## BaSrZnAg (space group F-43m, no. 216)
DFT (LDA) results
V/N: 28 Å^3/atom

## Nb5Pb3 (space group Cmmm, no. 65)
HISS results
V/N: 20 Å^3/atom

## BaPbSSe (space group R3m, no. 160)
hybrid DFT (HSE06) results
V/N: 31 Å^3/atom

## K4BeBi2 (space group R-3m, no. 166)
DFT (r2SCAN) results
V/N: 42 Å^3/atom

## Sc4Ru (space group I4/m, no. 87)
DFT-PBEsol results
V/N: 21 Å^3/atom

## Ag2HgSnS2Se2 (space group Fmm2, no. 42), under biaxial strain of -1.2% in the (001) plane
BEEF-vdW results
V/N: 28 Å^3/atom

## Rb2TeO2F4 (space group I4/m)
DFT (r2SCAN) results
V/N: 19 Å^3/atom

## TaAgNiCu (space group I-4m2, no. 119)
optB88-vdW results
V/N: 15 Å^3/atom

## Ba2ZnF6 (space group P-3m1, no. 164), [0001] axis strained uniaxially by -1.5%
DFT (r2SCAN) results
V/N: 14 Å^3/atom

## TaWMoP3 (space group Cm, no. 8)
DFT-PBEsol results
V/N: 15 Å^3/atom

## Rh3Ag2Sb (space group P-3m1, no. 164), under biaxial strain of -2.4% in the (0001) plane
DFT-PBEsol results
V/N: 15 Å^3/atom

## Ta3Mo3Al2C4 (space group P3m1, no. 156)
DFT-PBEsol results
V/N: 13 Å^3/atom

## RuO4 (space group C2/c, no. 15)
DFT (LDA) results
V/N: 13 Å^3/atom

## AlPO4 (space group I-4)
DFT (LDA) results
V/N: 15 Å^3/atom
expt.: volume = 12.94 Å³/atom (diffraction)

## Cd3ZnTe4 (space group P-43m, no. 215)
Stillinger-Weber (force field) results
V/N: 33 Å^3/atom

## CdZn3Se3Te (space group R3m, no. 160)
DFT (r2SCAN) results
V/N: 26 Å^3/atom

## HfSnO4 (space group P21/c, no. 14)
TM results
V/N: 12 Å^3/atom

## AgAlS2 (space group P3m1, no. 156), under biaxial strain of -0.75% in the (11-20) plane
DFT (LDA) results
V/N: 17 Å^3/atom
expt.: unstrained AgAlS2 (P3m1): volume = 18.14 Å³/atom (diffraction)

## LiZrNO (space group P-6m2, no. 187)
SCAN results
V/N: 12 Å^3/atom

## ZnO (space group P63mc, no. 186), under biaxial strain of +1% in the (11-20) plane
hybrid DFT (HSE06) results
V/N: 12 Å^3/atom

## InAl2BN4 (space group P-42m, no. 111), under biaxial strain of +2% in the (001) plane
DFT-PBEsol results
V/N: 10 Å^3/atom

## SrCaAu2Ga2 (space group P-3m1, no. 164)
optPBE-vdW results
V/N: 24 Å^3/atom

## Zn5Si (space group P-62m, no. 189)
SOGGA11 results
V/N: 17 Å^3/atom

## TiGeTe (space group P4/nmm)
vdW-DF3-opt2 results
remark: doubtful: it relaxed to a cell whose proportions differ from the given one's by over 8%
V/N: 20 Å^3/atom

## SnGe4 (space group R3m, no. 160), P = 3 GPa
BLYP results
V/N: 27 Å^3/atom

## MgSe2 (space group C2/m, no. 12)
DFT (LDA) results
V/N: 24 Å^3/atom

## SnSi3Ge4 (space group P3m1), at 0.5 GPa
CHGNet 0.3.0 (machine-learned potential) results
V/N: 24 Å^3/atom

## 6H-ZnS (space group P63mc), at 4.5 GPa
DFT-PBEsol results
V/N: 18 Å^3/atom
expt.: ZnS (8-layer polytype, P63mc) at ambient pressure: volume = 19.71 Å³/atom (diffraction)

## KPd2H (space group Fd-3m)
MACE-MPA-0 (machine-learned potential) results
V/N: 18 Å^3/atom

## LaTa2Ge2 (space group I4/mmm, no. 139)
MACE-MPA-0 (machine-learned potential) results
V/N: 21 Å^3/atom

## TiNi2Pb (space group Fm-3m)
r²SCAN+rVV10 results
V/N: 14 Å^3/atom

## SrYZn2Si2 (space group P-3m1, no. 164)
optB88-vdW results
V/N: 22 Å^3/atom